- fcc cobalt, neutral vacancy (V_Co), 27 atoms per supercell: revPBE density of states within about 0.4 eV of the Fermi level 1.142 states/eV per atom, spin polarisation near the Fermi level -63.72 %, net spin moment of the cell 41.75 μB, largest spin moment on one atom 1.688 μB
- ordered Si0.5Ge0.1Sn0.4 in R3m: PBE density of states within about 0.4 eV of the Fermi level 0.050 states/eV per atom, shear modulus (Hill average) 38.59 GPa, Young's modulus (Hill average) 94.22 GPa, elastic constant C11 112.5 GPa, elastic constant C12 31.74 GPa, elastic constant C13 23.93 GPa
- Al2NiNb in I-4m2, tantalum-on-niobium substitution (Ta_Nb), with 11.1% tantalum: PBEsol lattice constant a 3.778 Å, lattice constant c 8.071 Å, mean distance from the doped site to its 12 nearest neighbours 2.718 Å, change in volume per atom -0.035 %
- bismuth-I (11-20) surface, 13.7 Å slab: PBE work function 4.0 eV; vs lab value: Bi (R-3m): work function 4.22 eV (relatively uncertain, photoemission)
- SnPb4MgS6 (1 1 0) surface in P2/m, 7.2 Å slab: PBE mean distance to the nearest neighbour 2.602 Å, distance between the film's outermost nuclei 5.661 Å, shortest distance between two atoms 2.473 Å
- zinc blende gallium(III) nitride (1 1 0) surface in F-43m, 6.4 Å slab: PET-OMAD-S+D3(BJ) (machine-learned potential) surface energy 2.3 J/m²
- MnP-type iridium monosilicide in Pnma: PW91 calculated band gap 0.0 eV
- indium monoselenide (InSe) in R3m, nanosheet, 2L: LDA (VWN) calculated band gap 0.9 eV; vs lab value: InSe (gamma, layered, R3m): optical gap 1.9 eV (few layers, 2 layers, photoluminescence)